Computed values

Q: What does PET-MAD-S 1.6 (machine-learned potential) give for Hg3PtSe3Te (space group #123)?
A: The C44 is 15.23 GPa, the Voigt-Reuss-Hill Poisson ratio ν_VRH is 0.358, the polycrystalline longitudinal sound velocity is 2.997 km/s, the vt (polycrystal) is 1.410 km/s and the Debye temperature from elastic wave velocities is 165.3 K.

Task: estimate the DFT (PBEsol) result for beta-MoSi2 (space group P6222).
Answer: unit-cell edge length a 4.575 angstrom, lattice parameter c 6.566 angstrom, density ρ 6.368 g cm⁻³, avg. NN distance rNN 2.551 angstrom and shortest interatomic distance involving Mo 2.561 angstrom
Experimentally, it has a = 4.605, c = 6.56 Å (CrSi2 type, low-temperature phase) and a density of 6.29 g/cm³ (C40, hexagonal, X-ray).

Q: What does DFT (PBE) give for NbMoN2 (space group P-6m2)?
A: The density ρ is 8.521 g cm⁻³, the avg. NN distance rNN is 2.203 angstrom, the unit-cell edge length a is 2.920 angstrom, the lattice parameter c is 5.722 angstrom and the avg. NN distance at the Mo site (6 neighbors) is 2.195 angstrom.

Task: estimate the DFT-LDA result for GaIn5N6 (space group #157) (uniaxial [1-100] strain of +1%).
Answer: strain energy Es 0.729 meV per atom and uniaxial stress (tension positive) 1.729 GPa

Q: What does DFT (PBE) give for AlGaYN3 (space group #8)?
A: The unit-cell edge length a is 5.856 angstrom, the lattice constant b is 10.25 angstrom, the lattice parameter c is 5.228 angstrom, the density ρ is 4.816 g cm⁻³, the avg. NN distance rNN is 1.980 angstrom and the ∠(a, c) of the conventional cell is 90.09 °.

Task: estimate the PET-OMat-S (machine-learned potential) result for NiCoTe2 (space group #166) (remark: without LO-TO splitting).
Answer: top zone-centre optical mode 149 cm⁻¹

Task: estimate the LAK result for PtIrMn6N2 (space group #123).
Answer: average DOS within approximately ±0.2 eV of the Fermi level 0.661 states/eV per atom, near-EF spin polarization -3.91 % and maximum local spin moment 3.627 Bohr magnetons

Task: estimate the DFT (PBE) result for Sn2GeTe3 (space group #164).
Answer: volume 30.9 A^3/atom

Q: What does r2SCAN meta-GGA give for NiV2O3F3 (space group #7)?
A: The maximum local spin moment is 1.830 Bohr magnetons.

Q: What does DFT (PBEsol) give for PdK2C2 (space group #164) (remark: doubtful)?
A: The hole effective mass (harmonic mean over directions) is 0.744 m_e.

Q: What does DFT-LDA give for NiPt2FeSi2 (space group #166)?
A: The density ρ is 11.00 g cm⁻³, the avg. NN distance rNN is 2.402 angstrom, the unit-cell edge length a is 3.547 angstrom, the lattice parameter c is 23.31 angstrom and the avg. NN distance at the Fe site (6 neighbors) is 2.485 angstrom.

Q: What does PET-OMat-S+D3(BJ) (machine-learned potential) give for ordered WS0.5Se1.5 (space group #156)?
A: The volume is 19.4 A^3/atom.

Q: What does GW (G0W0 from PBE) give for TiSiC2 (space group #156) (uniaxial [0001] strain of -2%) (remark: doubtful: the step to a band edge, which was taken from another method's bands, may not hold here)?
A: The calculated Eg is 1.76 eV.

Q: What does EAM (force field) give for bcc Fe (space group Im-3m) (started as bcc)?
A: The GH is 80.08 GPa, the aggregate Young's modulus Y (VRH) is 209.0 GPa, the C11 is 241.2 GPa, the C12 is 147.2 GPa and the C44 is 114.4 GPa.
Measurements on it find a shear modulus of 82 GPa (polycrystal, electrolytic), a Young's modulus of 205 GPa (polycrystal, mean of compiled measurements), a C11 of 233.1 GPa (single crystal, 300 K), a C12 of 136 GPa (bcc, single crystal, 300 K, adiabatic) and a C44 of 112 GPa (α, single crystal, 293 K, ultrasonic).

Task: estimate the DFT (PBEsol) result for Al2PBi (space group #166) (under biaxial strain of +2.4% in the (0001) plane, other dimensions fixed).
Answer: avg. NN distance rNN 2.685 angstrom, shortest center-to-vertex distance in the Bi coordination polyhedron 3.045 angstrom and longest Bi–neighbour distance in the first coordination sphere 3.045 angstrom

Q: What does r2SCAN meta-GGA give for CoMnOsSi (space group #216)?
A: The calculated Eg is 0.00 eV.

Q: What does GW (G0W0 from PBE) give for Ga4P3As (space group Amm2) (+2.25% uniaxial strain along [100])?
A: The calculated direct gap Eg,dir is 1.764 eV.

Task: estimate the DFT (PBEsol) result for TiSi3O8 (space group P3m1) (-1.2% uniaxial strain along [1-100]).
Answer: volume 18.7 A^3/atom

Task: estimate the PET-OMat-S (machine-learned potential) result for SnCSi6 (space group R3m).
Answer: frequency of the lowest Γ-point optical mode (negative values denote imaginary frequencies) 104.5 cm⁻¹

Task: estimate the DFT (PBEsol) result for ZnCoTe2 (space group #156) (+1.5% (11-20) biaxial strain).
Answer: volume 25.6 A^3/atom

Q: What does r2SCAN meta-GGA give for wurtzite aluminum nitride (space group #186) (remark: without LO-TO splitting)?
A: The top zone-centre optical mode is 740 cm⁻¹.
When AlN (F-43m) is measured, the highest zone-centre phonon is 646 cm⁻¹ (film, infrared spectroscopic ellipsometry).

Task: estimate the PBE+U result for NiBa2B6O12 (space group #148).
Answer: volume 11.8 A^3/atom

Task: estimate the DFT (PBE) result for ZrNb2N3 (space group I4/mmm).
Answer: volume 11.3 A^3/atom

Q: What does DFT (PBE) give for H2CdSnO4 (space group #6) (remark: doubtful: it includes the strain energy of another functional's geometry)?
A: The E_f is -1.19 eV atom⁻¹.